Simulation summary

According to LDA, α′-Ag3In [Pm-3m] has an atomic volume of 17.2 Å³/atom. Experimentally, it has a volume of 17.79 Å³/atom (diffraction).
At the r2SCAN level, GaTa₂W₃ [#65] shows a calculated energy band gap of 0.00 eV.
According to PBEsol, rock-salt NSc [#225] ((001) plane strained biaxially by +1%) has an atomic volume of 11.4 Å³/atom. As measured, unstrained NSc (Fm-3m) has a volume of 11.46 Å³/atom (diffraction).
According to r²SCAN+SOC, CsCl-type AlFe has an electronic density of states near the Fermi level (within about 0.2 eV) of 1.057 states/eV per atom, a largest on-site spin moment of 0.869 μ_B and a highest atom-resolved orbital moment mL in absolute value of 0.045 μ_B. Measurements on it find an ordered moment of 0 μB (for Fe).
According to PET-MAD-S 1.6 (machine-learned potential), CuFSSr [#129] (-3.6% strain applied along the [001] axis) has an atomic volume of 16.6 Å³/atom. Experimentally, unstrained CuFSSr (P4/nmm) has a volume of 16.94 Å³/atom (diffraction).
At the PET-OMAD-S+D3(BJ) (machine-learned potential) level, BiO₆SbY₂ [#146] shows an atomic volume of 14.7 Å³/atom.
According to MACE-MPA-0 (machine-learned potential), Ca₂N₅Zr₂ [#123] (remark: without LO-TO splitting) has a highest-frequency Γ mode without LO–TO splitting of 783 cm-1.
According to PET-OMAD-S (machine-learned potential), S₆Ta₃W [#146] has an atomic volume of 17.0 Å³/atom.
At the rMS-RPBEl level, HfSe₂Te₂Ti [#164] (remark: doubtful: it includes the strain energy of another functional's geometry) shows a formation energy from the elements of -0.91 eV atom⁻¹.
At the r²SCAN+D3(BJ) level, C₉H₅N [#2] ((001) plane strained biaxially by +1.5%) (remark: doubtful) shows a hole eff. mass (directional harmonic avg.) of 2.692 mₑ.
According to r2SCAN, Al₂MgO₆Si [#146] (remark: doubtful) has a hole eff. mass (directional harmonic avg.) of 2.709 mₑ.
According to LDA, BaBiO₆ScSr [#146] has a hole eff. mass (directional harmonic avg.) of 2.674 mₑ.
According to r2SCAN, GeO₂S₂Sr₂ [#12] (remark: doubtful) has an electron band mass of 0.70 mₑ.
At the PET-OMat-S (machine-learned potential) level, Co5Pt2 [C2/m] (remark: without LO-TO splitting) shows a highest-frequency Γ mode without LO–TO splitting of 229 cm-1.
At the PET-OMat-S (machine-learned potential) level, MgZnMo2N4 [P-3m1] shows an elastic stiffness c44 of 60.44 GPa, an isotropic Poisson ratio (VRH) of 0.292, a polycrystalline P-wave velocity of 7.622 km s⁻¹, an aggregate shear-wave velocity VS of 4.134 km s⁻¹ and an elastic Debye temperature θD of 636.8 K.
At the HSE06+D3 level, C18H22Al2O4Se2 [P-1] (at 3 GPa) shows a length of lattice vector a of 6.922 Å, a unit-cell parameter b of 7.628 Å, a lattice parameter c of 9.177 Å, a density of 1.914 g cm⁻³, a mean nearest-neighbour distance of 1.182 Å and a shortest center-to-vertex distance in the Se coordination polyhedron of 1.880 Å. Experiment gives C18H22Al2O4Se2 (P-1) a = 7.582, b = 7.859, c = 9.786 Å (single crystal, 163 K, single-crystal X-ray diffraction, on the paper's own axes).